Computed values

When Ta2Nb3Au (Cmmm, No. 65) is calculated with PBEsol, the volume per atom is 17.4 A^3/atom. We ran PBEsol on B5Al2As3Sb4 (R3m, No. 160) and found that its volume per atom is 18.2 A^3/atom. We ran r²SCAN+D3(BJ) on SrPdCl6 (R-3m, No. 166) and found that its c lattice constant is 7.591 Å, its density ρ is 3.402 g/cm^3 and its mean nearest-neighbor separation is 2.412 Å. When Cu3POSe3 (Cm, No. 8) is calculated with SevenNet-0 (machine-learned potential), the bulk modulus B is 38 GPa. When 1T-TiSe2 (P-3m1, No. 164) (relaxed at 4 GPa from the octahedral 1T polytype) is calculated with GFN1-xTB (tight binding), the volume per atom is 18.3 A^3/atom. Measurements on TiSe2 (P-3m1) at ambient pressure find a volume of 21.60 Å³/atom (diffraction). When CaMnWO6 (P312, No. 149) is calculated with r2SCAN, the shear modulus (VRH average) is 57.16 GPa, the Hill Young's modulus EH is 147.8 GPa, the c11 is 267.8 GPa, the c12 is 119.1 GPa, the c13 is 67.72 GPa and the c33 is 127.3 GPa. When Hf3CoNi2Si3 (P3m1, No. 156) (+3% [0001] uniaxial strain) is calculated with MS1, the DOS within ~0.2 eV of EF is 0.601 states/eV per atom. When Mg5RhCu (P4/mmm, No. 123) is calculated with PET-OMAD-S (machine-learned potential), the volume per atom is 18.7 A^3/atom. We ran HSE06+D3 on COTe (R3m) (+2% uniaxial strain along [11-20], other dimensions held) (remark: doubtful) and found that its harmonic mean of the directional hole effective masses is 1.825 m_e. When Au4In3Sn3Sb2 (R3m, No. 160) is calculated with r2SCAN, the computed bandgap energy is 0.00 eV. We ran TASK on Al4B3Sb7 (Imm2, No. 44) (remark: doubtful) and found that its electron effective mass is 0.20 m_e. When Y2Hf3N4 (P-3m1) (on the lattice of Sc2Hf3N4) is calculated with BEEF-vdW, the computed bandgap energy is 0.00 eV. When In4Al3Sb2As5 (R3m, No. 160) ((10-10) in-plane biaxial strain of -0.8%) is calculated with r2SCAN, the elastic strain energy is 1.211 meV/atom and the half-trace of the in-plane stress tensor (compression negative) is -0.901 GPa. We ran PBEsol on LaIr2Al2 (I4/mmm) and found that its ΔEf is -0.77 eV atom⁻¹. When MnC18N5H16O4 (P-1, No. 2) (+4.5% [001] uniaxial strain, lateral dimensions fixed) is calculated with LDA+U, the computed bandgap energy is 1.63 eV. We ran r2SCAN on SnGe4SiN8 (Pm) (+3.6% shear strain between [100] and [010]) and found that its elastic strain energy is 2.771 meV/atom and its shearing stress is 1.950 GPa. We ran LDA on C6Cl4S4 (P21/c) and found that its harmonic mean of the directional hole effective masses is 3.220 m_e. We ran r2SCAN on Mg4Bi2N (I4/mmm, No. 139) and found that its bulk modulus B is 61 GPa. When CsLaCdTe3 (Cmcm, No. 63) (+0.75% [100] uniaxial strain) is calculated with HSE06, the a-axis lattice constant is 4.723 Å, the b is 17.17 Å, the c lattice constant is 12.25 Å, the density ρ is 5.129 g/cm^3, the mean nearest-neighbor separation is 3.088 Å and the shortest bond length from Cd to its first coordination sphere is 2.812 Å. In experiments on CsLaCdTe3 (Cmcm), a = 4.639, b = 16.702, c = 12.168 Å (293 K, diffraction, on the paper's own axes). In experiments on unstrained CsLaCdTe3 (orthorhombic, Cmcm), the density is 5.404 g/cm³ (calculated from X-ray cell). When Pd2Ni12CuAg (Cmmm, No. 65) is calculated with SevenNet-0 (machine-learned potential) (remark: without LO-TO splitting), the ω_max(Γ) is 266 cm-1. We ran HSE06+D3 on SnO (Cmce, No. 64) (6 GPa) and found that its computed Eg (direct) is 2.096 eV and its harmonic mean of the directional hole effective masses is 0.709 m_e. As measured, SnO (P4/nmm) at ambient pressure has a smallest direct gap of 2.5 eV. We ran HSE06 on Cu2MnTiS4 (Fmm2, No. 42) and found that its max. atomic spin moment ms is 4.451 Bohr magnetons. When Mn3FePd4 (P2/m, No. 10) ((001) in-plane biaxial strain of +1%) is calculated with PET-OMat-S (machine-learned potential), the elastic strain energy is 2.130 meV/atom and the half-trace of the in-plane stress tensor (compression negative) is 2.257 GPa. When LiBa2CuAs2 (P-6m2, No. 187) is calculated with PBEsol, the ΔEf is -0.87 eV atom⁻¹.